First-principles data

Calculations on InAlNbTe5 in P21 with r2SCAN+rVV10 (remark: without spin-orbit coupling) yield a calculated band gap of 0.06 eV. With hybrid DFT (HSE06), we obtain for CsNiO2 in P41212 a calculated band gap of 3.10 eV. With DFT (r2SCAN), we obtain for ZnSr2I6 in No. 12 a calculated band gap of 2.85 eV. Calculations on LiBO2 in No. 9 with GW (G0W0@r2SCAN) yield a calculated band gap of 11.77 eV. As measured, LiBO2 (P21/c) has an optical gap of 7.56 eV (vacuum-UV transmission cutoff).